Computed values

WSTe in R3m was studied in PBE+D3(BJ), where its volume per atom equals 20.0 Å³ per atom.
SnO2 in Pbcn (on the lattice of PbO2) was studied in PET-OMat-S (machine-learned potential), where its K0 equals 65 GPa. In experiments on unstrained SnO2 (Pbcn), the bulk modulus is 199 GPa (powder, X-ray diffraction in a diamond anvil cell).
Within PBE, ZnS in P63/mmc is found to have a volume per atom of 16.8 Å³ per atom. When ZnS (8-layer polytype, P63mc) is measured, the volume is 19.71 Å³/atom (diffraction).
AsTaF₈ in Cmmm was studied in PET-MAD-S 1.6+D3(BJ) (machine-learned potential), where its K0 equals 20 GPa.
Within MACE-MPA-0 (machine-learned potential), ordered Sn₀.₅Ge₀.₅ in P6₃mc (-2.4% uniaxial strain parallel to [0001]) (remark: without LO-TO splitting) is found to have a highest optical phonon frequency at Γ of 194 cm-1.
Within PET-OMAD-S (machine-learned potential), Al2TaSbO8 in P2 (remark: without LO-TO splitting) is found to have a highest optical phonon frequency at Γ of 823 cm-1.
Within SevenNet-l3i5 (machine-learned potential), ordered SnGe₀.₅Si₁.₅N₄ in Pm (remark: without LO-TO splitting) is found to have a highest optical phonon frequency at Γ of 955 cm-1.
ordered Ge₂.₅Sn₀.₅N₄ in I4̄ was studied in PET-OMat-S (machine-learned potential) (remark: without LO-TO splitting), where its highest optical phonon frequency at Γ equals 808 cm-1.
KScZr₂O₆ in P4/mmm was studied in PBEsol (remark: without LO-TO splitting), where its highest optical phonon frequency at Γ equals 830 cm-1.
K2TaNbO6 in C2 was studied in r2SCAN, where its theoretical density equals 4.696 g/cc, its average nearest-neighbour interatomic distance equals 2.101 Å, its lattice parameter a equals 5.278 Å, its lattice constant b equals 9.685 Å, its c-axis lattice parameter equals 6.302 Å and its ∠(a, c) of the conventional cell equals 100.3 °.
ordered Ba₀.₅Sr₀.₅TiO₃ in I4mm (-1% (100) biaxial strain) was studied in PET-OMat-S (machine-learned potential), where its strain energy equals 2.007 meV atom⁻¹ and its half-trace of the in-plane stress tensor (compression negative) equals -2.521 GPa.
Within PBE, zirconium nitride in P6̄m2 is found to have an elastic tensor component C13 of 78.83 GPa, an elastic tensor component C33 of 606.6 GPa and an elastic tensor component C44 of 67.86 GPa.
Ho₂MnGe₃ in P6/mmm was studied in PBE, where its formation energy per atom equals -0.53 eV/atom.
spinel Y2CdSe4 in Fd-3m was studied in HSE06@PBE, where its calculated minimum vertical band gap equals 1.476 eV.
Ca₂TiVO₆ in P4/mmm (under 6 GPa) was studied in r2SCAN, where its spin polarization near the Fermi level equals 97.54 %.
Within LDA, ScGaO3 in R3c (remark: doubtful: it includes the strain energy of another functional's geometry) is found to have a formation energy per atom of -3.00 eV/atom.
Within HSEsol, Pt3S4Se2 in P-3m1 (-1.5% biaxial strain in the (0001) plane) (remark: doubtful: it includes the strain energy of another functional's geometry) is found to have a strain energy of -15.56 meV atom⁻¹.
Within r²SCANh, Sr2TiSnO6 in P4mm is found to have a calculated VBM–CBM gap of 4.46 eV.
Within PBEsol, a two-dimensional crystal of ordered Hf₀.₅Zr₀.₂₅Ti₀.₂₅S₂ is found to have a calculated VBM–CBM gap of 0.58 eV.
Ba₂PbSnO₆ in P4/mmm was studied in PBEsol, where its formation energy per atom equals -1.98 eV/atom.
cubic barium titanate was studied in LDA, where its effective mass of electrons equals 0.54 m_e. In the lab, BaTiO3 (P4mm) shows an electron mass of 6.5 m_e.
Within rev-vdW-DF2, ordered MoS₀.₇₅Te₁.₂₅ in Cm (-2.25% uniaxial strain parallel to [100]) is found to have a volume per atom of 22.2 Å³ per atom.
Within MACE-MPA-0 (machine-learned potential), CoNiB in Ima2 is found to have a Voigt–Reuss–Hill shear modulus of 108.0 GPa and a VRH Young's modulus of 282.8 GPa.
CoNiCuAl₃ in Pm (-1.5% (010) biaxial strain) was studied in PBEsol, where its density of electronic states g(E) within roughly 0.4 eV on either side of the Fermi level equals 0.419 states/eV per atom, its spin polarization near the Fermi level equals -6.31 %, its maximum local spin moment equals 0.421 Bohr magnetons, its strain energy equals 2.872 meV atom⁻¹ and its half-trace of the in-plane stress tensor (compression negative) equals -2.578 GPa.
A two-dimensional crystal of ordered VS₀.₂₅Se₀.₂₅Te₁.₅ was studied in r²SCAN+D3(BJ), where its density of electronic states g(E) within roughly 0.2 eV on either side of the Fermi level equals 0.439 states/eV per atom, its spin polarization near the Fermi level equals -8.12 % and its maximum local spin moment equals 1.366 Bohr magnetons.
ordered Sn₀.₂Ge₀.₄Si₀.₄ in Cm (+1% (001) biaxial strain) was studied in r2SCAN, where its volume per atom equals 24.1 Å³ per atom.
CoNiAl₂ in P4/mmm (under 3 GPa) was studied in PBEsol, where its volume per atom equals 11.3 Å³ per atom.
full-Heusler CrCo₂Al (+1.5% biaxial strain parallel to (111), zero out-of-plane strain) was studied in MACE-MPA-0 (machine-learned potential), where its strain energy equals 6.641 meV atom⁻¹ and its half-trace of the in-plane stress tensor (compression negative) equals 5.876 GPa.
Within GFN1-xTB (tight binding), ordered WS₀.₂₅Se₁.₇₅ in P3m1 (+2.4% biaxial strain parallel to (0001), zero out-of-plane strain) is found to have a calculated minimum vertical band gap of 1.055 eV.
rock-salt cadmium telluride (-0.5% (001) biaxial strain) was studied in PBEsol, where its theoretical density equals 7.484 g/cc, its average nearest-neighbour interatomic distance equals 2.978 Å, its shortest bond length from Cd to its first coordination sphere equals 2.978 Å, its first-shell Cd bond distance (max.) equals 3.003 Å and its out-of-plane strain ε⊥ for the (001) orientation equals 0.356 %. In experiments on unstrained CdTe (F-43m), the density is 5.851 g/cm³ (single crystal).
Within PBEsol, Ba2ZrTiO6 in P4mm (started as P4mm) is found to have a formation energy per atom of -3.31 eV/atom.
rhombohedral Ba₂BiTaO₆ (+2% biaxial strain parallel to (0001), zero out-of-plane strain) was studied in PBE, where its strain energy equals 10.90 meV atom⁻¹ and its half-trace of the in-plane stress tensor (compression negative) equals 5.318 GPa.